1. Ag<sub>2</sub>CuNTe<sub>4</sub> (space group I-4): MACE-MPA-0 (machine-learned potential) volume 26.4 Å³/atom
2. Ag<sub>2</sub>Zn<sub>3</sub>In<sub>3</sub> (space group R32), on the lattice of Ag2Zn3Al3: DFT-PBEsol density of states within about 0.2 eV of the Fermi level 0.143 states/eV per atom
3. Fe<sub>4</sub>Pd<sub>4</sub>Pt<sub>5</sub> (space group I4/m): PET-OMat-S (machine-learned potential) elastic constant C44 91.80 GPa, Poisson's ratio (Hill average) 0.343, longitudinal speed of sound in a polycrystal 4.381 km/s, transverse speed of sound in a polycrystal 2.144 km/s, elastic Debye temperature 293.1 K
4. HfNi<sub>3</sub>Si<sub>4</sub> (space group Pm): WC calculated band gap 0.00 eV
5. Ti<sub>4</sub>Rh<sub>4</sub>AsP<sub>3</sub> (space group P-43m): hybrid DFT (HSE06) calculated smallest direct gap 1.695 eV, median energy of the optical transitions 4.645 eV
6. Co<sub>2</sub>Ga<sub>2</sub>S<sub>5</sub> (space group P6<sub>3</sub>/mmc): r²SCAN+rVV10 volume 17.5 Å³/atom
7. MgZnO2 (space group R3m): DD-RSH-CAM calculated smallest direct gap 5.215 eV [experiment: MgZnO2 (alloy, P63mc): band gap 4.5 eV (film)]
8. Ag<sub>7</sub>Al (space group Fmmm): DFT-PBEsol density of states within about 0.2 eV of the Fermi level 0.283 states/eV per atom, shear modulus (Hill average) 30.41 GPa, Young's modulus (Hill average) 84.11 GPa, Poisson's ratio (Hill average) 0.383, longitudinal speed of sound in a polycrystal 4.029 km/s, transverse speed of sound in a polycrystal 1.756 km/s
9. BiGa<sub>2</sub>FeO<sub>6</sub> (space group R3): r²SCAN+rVV10 (remark: not the ground state) electron effective mass 3.76 m_e
10. CdZn<sub>4</sub>S<sub>2</sub>Se<sub>3</sub> (space group Imm2): hybrid DFT (HSE06) volume 22.9 Å³/atom
11. Sc<sub>2</sub>YAlN<sub>4</sub> (space group P4mm): DFT-PBEsol (remark: doubtful: it relaxed to a cell whose proportions differ from the given one's by over 8%) volume 11.6 Å³/atom
12. y-Y<sub>2</sub>Si<sub>2</sub>O<sub>7</sub>, +2.25% shear strain between [001] and [010]: DFT-PBEsol electron effective mass 0.47 m_e